Computed values

Within PBEsol+D3(BJ), a silicon dopant on a phosphorus site (next to 2 P) in monoclinic HgP4 (mercury phosphide) (space group P21/c, no. 14) (1 in 24) (remark: doubtful: it includes the strain energy of another functional's geometry) is found to have a substitutional energy of 0.3 eV.

Within r²SCAN, the zinc-blende Si0.5Ge0.5 (110) surface (5.9 Å film, hydrogen-capped) is found to have an electron affinity (EA) of 3.1 eV.

Within r²SCAN, cubic K3RbNa4Te4 (potassium rubidium sodium telluride) (space group P-43m, no. 215) (remark: doubtful: it includes the strain energy of another functional's geometry) is found to have an E_mix (ref. RbNaTe and KNaTe, both F-43m) of 1.465 meV per atom.

monoclinic Pb3SnI8 (lead tin iodide) (space group P2/m, no. 10) was studied in PET-MAD-S 1.6+D3(BJ) (machine-learned potential), where its G_H equals 6.87 GPa, its Hill Young's modulus E_H equals 17.53 GPa and its Poisson's ratio (Hill) equals 0.275.

the rhombohedral ordered Mg0.5Zn0.5O (11-20) surface (space group R-3m, no. 166) (4.5 Å film) was studied in GGA-PBEsol, where its electron affinity (EA) equals 4.1 eV.

Within PBEsol+D3, the trigonal GaAlNAs (11-20) surface (space group P3m1, no. 156) (7.1 Å film) (remark: doubtful: it includes the strain energy of another functional's geometry) is found to have a surface energy σ of 0.5 J m-2.

Within SevenNet-0+D3(BJ) (machine-learned potential), monoclinic Sb4Se3SI4 (space group Pm, no. 6) is found to have a formation energy from the elements of -0.5 eV per atom.

KAu4Sn2 (space group I4/mcm) was studied in GGA-PBE, where its density of states N(E) averaged over approximately E_F ± 0.4 eV equals 0.349 states/eV per atom.

Within MACE-MPA-0 (machine-learned potential), tetragonal intermetallic NiZnAl4 (space group I422, no. 97) (remark: without LO-TO splitting) is found to have a highest optical phonon frequency at Γ of 318 cm⁻¹.

the cubic intermetallic RuRhAgAl (110) surface (space group F-43m, no. 216) (4.4 Å film) was studied in r²SCAN (remark: doubtful: it includes the strain energy of another functional's geometry), where its surface energy σ equals 1.7 J m-2.

The (010) surface of AgTlSe (space group Pnma) (6.9 Å film) was studied in GGA-PBEsol, where its calculated E_g^dir equals 0.763 eV.

Within GGA-PBE, the (101) surface of CoSn2 (space group I4/mcm) (10.4 Å film) is found to have a density of states N(E) averaged over approximately E_F ± 0.2 eV of 0.797 states/eV per atom.

the trigonal Ca2NH (10-10) surface (space group P-3m1, no. 164) (6.0 Å film) was studied in PET-OMat-S+D3(BJ) (machine-learned potential), where its surface energy σ equals 0.7 J m-2.

A free-standing 2D crystal of 2H-PbI2 (3 layers) was studied in PBE+D3(BJ) (remark: doubtful), where its hole effective mass m_h* harmonically averaged over directions equals 6.127 mₑ.

Within PBE+D3(BJ), the trigonal Al3AsSb2 (11-20) surface (space group P3m1, no. 156) (10.6 Å film) is found to have an ionization potential (IP) of 4.9 eV.

An arsenic dopant on a selenium site in trigonal Cd2HgSeTe2 (space group P3m1, no. 156) (1 in 4) was studied in GGA-PBEsol (remark: doubtful), where its net spin magnetic moment per cell equals 0.114 μ_B and its maximum site-projected spin moment equals 0.013 μ_B.

A silver dopant on a sodium site in monoclinic Na2Be2O3 (sodium beryllium oxide) (space group P21/c, no. 14) (1 in 8) was studied in r²SCAN, where its lattice parameter a equals 4.923 Å, its b-axis length equals 5.231 Å, its c lattice constant equals 5.342 Å, its avg. dopant–NN distance (4 neighbors) equals 2.335 Å and its lattice volume change on a per-atom basis equals 1.404 %.

Within SevenNet-0 (machine-learned potential), orthorhombic SnSi2Ge3 (space group Imm2, no. 44) is found to have a mean atomic volume of 24 Å^3/atom.

As measured, MnNi2Al (Fm-3m) has a = 5.818 Å (powder, X-ray diffraction). Heusler MnNi2Al was studied in GGA-PBEsol, where its lattice parameter a equals 5.713 Å, its theoretical density equals 7.100 g/cc, its average nearest-neighbor distance equals 2.474 Å and its minimum distance between any two atoms equals 2.474 Å.

Within GGA-PBEsol, the cotunnite-type SrH2 (001) surface (18.0 Å film) is found to have a calculated electronic band gap of 2.8 eV.

Within DFT-LDA, V6BiSb3 (space group R3m) is found to have a mean atomic volume of 17 Å^3/atom.

SnGeSi4O12 (space group C2) was studied in SCAN (remark: doubtful: it includes the strain energy of another functional's geometry), where its formation energy from the elements equals -2.6 eV per atom.

A neutral silicon vacancy in Cr3Si-type Mo3Si (32-atom cell, Si-rich) was studied in PET-OMat-S (machine-learned potential), where its ΔE_f equals 3.5 eV.

tetragonal ordered Sc0.5In0.5N (space group P4/mmm, no. 123) was studied in PET-MAD-S 1.6 (machine-learned potential), where its formation energy from the elements equals -1.0 eV per atom.